Computed values

CH6N4O4 [P21/c], at 8 GPa by DD-r2SCANH (remark: doubtful: the step to a band edge, which was taken from another method's bands, may not hold here) -> calculated smallest direct gap 4.683 eV
Ni1 Pt2 Si3 Ti3 [P3m1, trigonal], uniaxially strained by +1% along [11-20] by B3PW91 -> calculated smallest direct gap 2.235 eV
AlGaV2O8 [P-1] by HSE06 -> calculated smallest direct gap 3.317 eV
Mg2 N4 Si1 Ti1 [Pmn2_1, orthorhombic], +1.5% equibiaxial strain in (001) by LAK -> calculated smallest direct gap 3.567 eV
Ba1 O3 Zr1 [I4/mcm, tetragonal], applied [100]–[001] shear of +2.25% by evGW@r2SCAN -> calculated smallest direct gap 5.455 eV, median energy of the optical transitions 10.67 eV [measured: unstrained Ba1 O3 Zr1 (cubic perovskite, Pm-3m): smallest direct gap = 4.89 eV (UV-visible transmittance)]
Al7 As3 P4 [R3m, rhombohedral] by HSE06 -> calculated smallest direct gap 2.934 eV
NaBiTi2O6 [C2/c] by HSE06 -> calculated smallest direct gap 4.743 eV, shear modulus (Hill average) 22.78 GPa, Young's modulus (Hill average) 57.79 GPa, Poisson's ratio (Hill average) 0.268, longitudinal speed of sound in a polycrystal 4.024 km/s, transverse speed of sound in a polycrystal 2.264 km/s [measured: Bi0.5Na0.5TiO3 (rhombohedral perovskite, R3c): band gap = 3.3 eV]
Al2 As3 In1 [Cmc2_1, orthorhombic], uniaxially strained by -0.75% along [001] by HSE06 -> calculated smallest direct gap 2.012 eV, energy relative to the unstrained cell 0.567 meV/atom, uniaxial stress, positive in tension -0.986 GPa
C4 S6 [P2_1/c, monoclinic] by HSE06+D3(BJ) -> calculated smallest direct gap 2.341 eV, hole mass (harmonic mean over directions) 1.816 m_e
C10H16O5 [P1, triclinic], P = 2 GPa by RS-DDH -> calculated smallest direct gap 9.372 eV
Ba2 Ge1 Se4 [P2_1/m, monoclinic] by DD-r2SCANH -> calculated smallest direct gap 2.838 eV
Pb2SeTe [Cm] by B3LYP -> calculated smallest direct gap 1.640 eV, median energy of the optical transitions 3.342 eV [measured: PbSe0.5Te0.5 (alloy, Fm-3m): band gap = 0.3 eV (300 K, optical gap)]
Cs2 F6 Li1 N1 [Fm-3m, cubic], P = 9 GPa by r²SCAN -> calculated smallest direct gap 3.275 eV
Cd1 Pb6 Te7 [I4/mmm, tetragonal] by evGW0@r2SCAN -> calculated smallest direct gap 1.275 eV
Zn6STe5 [P3m1] by GW (G0W0 from PBEsol) -> calculated smallest direct gap 1.301 eV
ordered Hf0.5Zr0.5O2 [Cmmm, orthorhombic] by TPSS -> calculated smallest direct gap 3.913 eV